Calculated properties

Within HSEsol, Cu$_{4}$BP in No. 123 (at the lattice parameters of Ni$_{4}$BP) is found to have a calculated band gap of 0.00 eV.

Si$_{4}$C$_{3}$Ge in No. 25 ((001)-plane biaxial strain: +2%, cell clamped out of plane) was studied in r²SCAN, where its calculated band gap equals 0.00 eV.

Within HSEsol+SOC, CdMgGe$_{4}$ in No. 10 is found to have a calculated band gap of 0.00 eV.

Experiment gives InAs (F-43m) a band gap of 0.36 eV. Within WC, InAs in No. 205 is found to have a calculated band gap of 0.00 eV.

Within HSE06, Cd2SiGePSbAs2 in P1 is found to have a calculated band gap of 0.96 eV.

Experiment gives unstrained CaTe (Fm-3m) an optical gap of 4.1 eV. CaTe in No. 194 (ε_[1$\bar{1}$00] = +0.5%, uniaxial) was studied in DD-r2SCANH, where its calculated band gap equals 2.86 eV.

In the lab, unstrained PbLi2GeS4 (I-42m) shows a band gap of 2.41 eV. PbLi$_{2}$GeS$_{4}$ in No. 121 (at the lattice parameters of Li$_{2}$PbGeSe$_{4}$) was studied in SOGGA11-X, where its calculated band gap equals 4.64 eV.

Within HSEsol, Ge$_{2}$Bi$_{2}$S$_{5}$ in No. 160 (remark: doubtful: the gap is so narrow that the bands may be crossed or inverted) is found to have a calculated band gap of 0.13 eV.

Within HSE06, B5N3PAs in Imm2 (+1.5% biaxial strain in the (100) plane) is found to have a calculated band gap of 1.27 eV.

Cu$_{5}$Ag in No. 123 (ε_[110] = -0.75%, uniaxial) was studied in LDA, where its calculated band gap equals 0.00 eV.

Within N12-SX, CdMgSSe in No. 160 is found to have a calculated band gap of 2.47 eV.

RbCsHOCl in No. 1 (-0.75% (001) biaxial strain) was studied in HISS, where its calculated band gap equals 5.53 eV.

Within r²SCAN, HgW$_{8}$ in No. 139 (ε_[001] = +1.2%, uniaxial) is found to have a calculated band gap of 0.00 eV.

Within HSE06, Zr$_{2}$HfC$_{3}$ in No. 156 (-0.8% (0001) biaxial strain) is found to have a calculated band gap of 0.88 eV.

Cd$_{2}$CuAs$_{2}$O$_{8}$ in No. 2 was studied in GGA-PBEsol, where its calculated band gap equals 0.73 eV.

Within OFR2, AuY$_{2}$Mg in No. 123 is found to have a calculated band gap of 0.00 eV.

Ta$_{3}$HfC$_{4}$ in No. 65 was studied in HISS, where its calculated band gap equals 0.00 eV.

In the lab, BiLaBa2O6 (C2/m) shows an optical gap of 1.77 eV (monoclinic double perovskite, powder, diffuse reflectance). Within PBEsol+D3, BiLaBa$_{2}$O$_{6}$ in No. 12 is found to have a calculated band gap of 1.53 eV.

Ga$_{2}$S$_{2}$Te in No. 9 (ε_[100] = -1.5%, uniaxial) was studied in HSE06, where its calculated band gap equals 2.67 eV.

ScSeCl in No. 216 was studied in rSCAN, where its calculated band gap equals 1.73 eV.

NbGe in No. 198 was studied in HSE06, where its calculated band gap equals 0.00 eV.

Within HISS, Ga$_{5}$P$_{3}$Sb$_{2}$ in No. 160 is found to have a calculated band gap of 0.75 eV.

Within mBEEF, VTiC in No. 122 is found to have a calculated band gap of 0.00 eV.

Within MS2, Zr2TiAu in P4/mmm (-0.8% biaxial strain in the (100) plane) is found to have a calculated band gap of 0.00 eV.

ZnAl3 in C2/m was studied in SCAN, where its calculated band gap equals 0.00 eV.

Cs2SrMgBi2 in P-4m2 was studied in MS-B86bl, where its calculated band gap equals 0.74 eV.

Within r2SCAN+D3(BJ), In4TeSeS2 in Cm is found to have a calculated band gap of 0.93 eV.

TiNbWRu in Pmmm was studied in HSE06, where its calculated band gap equals 0.00 eV.

ZnMgSe$_{2}$ in No. 160 (P = 3 GPa) was studied in MGGAC, where its calculated band gap equals 3.26 eV.

NaAgC2 in P-6m2 was studied in LDA, where its calculated band gap equals 2.09 eV.

Within r2SCANh, In2AsP in Cm is found to have a calculated band gap of 1.07 eV.

Within r2SCAN-L, In2NP in Pmc21 is found to have a calculated band gap of 0.00 eV.